Calculated properties

[MACE-MPA-0 (machine-learned potential)] Bi2SiO5 (space group Cmc21): formation energy from the elements = -2.0 eV atom⁻¹
[r²SCAN+SOC] Y2PdGa (space group Fm-3m), La at the Y position (LaY), on 1 of 16 sublattice sites: N(E) within ~0.4 eV of EF = 0.582 states/eV per atom
[LDA] U2Ni3Al (space group P6_3/mmc): net spin moment = 0.2 μB/atom
[optB88-vdW] tellurium (Te) (space group C2): V/N = 35 Å³ per atom [measured: Te (P3221): volume 33.77 Å³/atom (diffraction)]
[MVS] IrAl3 (space group P6_3/mmc), Cd at the Ir position (CdIr), 12.5% Cd substitution: N(E) within ~0.4 eV of EF = 0.225 states/eV per atom
[PBEsol] HfZrFe4 (space group F-43m), Mn substituting for Fe, 1 in 16: a-axis lattice constant = 6.921 angstrom, mean distance between the dopant and its 6 nearest neighbours = 2.450 angstrom, atomic volume change ΔΩ/Ω0 = 0.056 %
[LDA] Na4Y2ScInSe8 (space group C2/m): directionally averaged hole effective mass (harmonic mean) = 0.278 mₑ
[r²SCAN] Mg3Ga2O6 (space group R3m), neutral vacant Mg site (VMg) (site 1 of 3), supercell size: 33 atoms: net spin magnetic moment per cell = 2 μ_B, largest local magnetic moment (spin contribution) = 0.654 μ_B
[r²SCAN+SOC] Sn6GeSi5 (space group Pm), Sb at the Si position (SbSi) (site 3 of 5), on 1 of 10 sublattice sites (remark: doubtful: it includes the strain energy of another functional's geometry): energy of substitution = 0.3 eV
[HSE06] Ca6Mg2O (space group Fm-3m), P at the O position (PO), on 1 of 4 sublattice sites: energy of substitution = 2.9 eV
[PBEsol] Ac2FeN3 (space group Immm): largest local magnetic moment (spin contribution) = 2.047 μ_B
[LDA] Nb2CrMn(110) (space group Fm-3m), film 8.6 angstroms in thickness (remark: doubtful: it includes the strain energy of another functional's geometry): surface energy γ = 3.2 J/m^2
[r²SCAN] FePt3 (space group P4/mmm), vanadium at the Fe position, on 1 of 8 sublattice sites (remark: doubtful): N(E) within ~0.4 eV of EF = 0.737 states/eV per atom, spin polarisation in the vicinity of the Fermi level = 1.35 %, net spin magnetic moment per cell = 5.478 μ_B, largest local magnetic moment (spin contribution) = 3.627 μ_B
[r²SCAN] Mn2AuS4 (space group Fd-3m), Ag at the Au position (AgAu), on 1 of 4 sublattice sites: N(E) within ~0.4 eV of EF = 0.517 states/eV per atom, spin polarisation in the vicinity of the Fermi level = 25.77 %, net spin magnetic moment per cell = 26.42 μ_B, largest local magnetic moment (spin contribution) = 3.349 μ_B
[HSE12] TaPdZn2(110) (space group P4/mmm), film 6.1 angstroms in thickness (remark: doubtful: the k-mesh, or the interpolation on it, may be too coarse): workfunction = 4.3 eV
[vdW-DF-cx] wurtzite gallium(III) phosphide (space group P6_3mc), Te at the Ga position (TeGa), on 1 of 18 sublattice sites (remark: doubtful): net spin magnetic moment per cell = 0.253 μ_B, largest local magnetic moment (spin contribution) = 0.078 μ_B
[LDA+U] TlCrO2Cl2 (space group Pmm2), two-dimensional (2D) nanosheet, 2-layer-thick film: net spin moment = 0.5 μB/atom
[rev-vdW-DF2] Bi2Sb2S2TeSe3 (space group Cm): ρ = 6.437 g cm⁻³, mean NN distance = 2.798 angstrom, a-axis lattice constant = 19.36 angstrom, b-axis lattice constant = 4.110 angstrom, lattice parameter c = 7.125 angstrom, cell angle beta (conventional cell) = 97.28 deg
[HSE06] Y4Sc2O9 (space group C2/m), neutral Sc vacancy, 30-atom cell, from the pure elements: defect formation enthalpy ΔHf = 11.0 eV
[TM] Zr2TaS6 (space group C2/m): N(E) within ~0.2 eV of EF = 0.340 states/eV per atom
[HSE06+D3] Sn2SSe3 (space group P-1): a-axis lattice constant = 6.794 angstrom, b-axis lattice constant = 7.541 angstrom, lattice parameter c = 7.543 angstrom, ρ = 5.309 g cm⁻³, mean NN distance = 2.633 angstrom, avg. interlayer spacing = 6.430 angstrom
[BEEF-vdW] Y2RhPd (space group I4/mmm): V/N = 21 Å³ per atom
[r²SCAN+rVV10] ZrTiWTe6 (space group P312): formation energy from the elements = -0.5 eV atom⁻¹
[HSE06] Nb6CN2(10-10) (space group P-31m), film 9.2 angstroms in thickness: workfunction = 3.5 eV